Computed values

compound & symmetry & case & theory & remark & result & experiment \\
\hline
TaN & P63mc & - & LDA & - & formation energy -1.1 eV atom⁻¹ & TaN (phase not stated): formation enthalpy = -59 kcal/mol (298 K) \\
orthorhombic Ta2TiC3 & Cmcm, No. 63 & - & PET-OMat-S (machine-learned potential) & - & formation energy -0.8 eV atom⁻¹ & - \\
cubic strontium titanate & Pm-3m, No. 221 & (001)-plane biaxial strain: +4.5%, cell clamped out of plane & LDA & - & computed E_g 1.6 eV & unstrained SrTiO3 (Pm-3m): band gap = 3.2 eV (powder, photoelectrochemical photocurrent spectrum) \\
cubic sodium (Na) & Im-3m, No. 229 & - & GGA-PBE & - & average volume per atom 37 A^3/atom & volume = 39.49 Å³/atom (293 K, diffraction) \\
rhombohedral Cd5S2SeTe2 & R3m, No. 160 & (0001)-plane biaxial strain: +2%, cell clamped out of plane & Stillinger-Weber (force field) & - & total energy per atom referenced to zero strain 8.396 meV per atom; direction-averaged in-plane stress σ_ip (positive for tension) 2.246 GPa & - \\
marcasite-type ruthenium diarsenide & - & - & GGA-PBEsol & without LO-TO splitting & ω_max(Γ) 306 cm-1 & - \\
α-Bi2SeO5 & Aem2 & - & r2SCAN+D3(BJ) & - & average volume per atom 16 A^3/atom & volume = 15.91 Å³/atom (293 K, diffraction) \\
rhombohedral SnZn2SiO6 & R3, No. 146 & (0001) biaxial strain, ε = +2.4% & LDA (VWN) & - & hole effective mass (harmonic mean over directions) 2.844 m₀ & - \\
K & Im-3m & - & LDA & - & average volume per atom 64 A^3/atom & volume = 75.62 Å³/atom (diffraction) \\
As2Te3 & - & sheet, +1.5% uniaxial strain along a shortest lattice vector & PET-MAD-S 1.6+D3(BJ) (machine-learned potential) & without LO-TO splitting & ω_max(Γ) 210 cm-1 & - \\
trigonal NiRhRu & P3m1, No. 156 & - & PET-OMat-S (machine-learned potential) & without LO-TO splitting & ω_max(Γ) 249 cm-1 & - \\
HfZrAs2P2 & Pm & -1.2% uniaxial strain along [100] & PET-MAD-S 1.6 (machine-learned potential) & - & total energy per atom referenced to zero strain 1.387 meV per atom; uniaxial stress σ (positive in tension) -2.074 GPa & - \\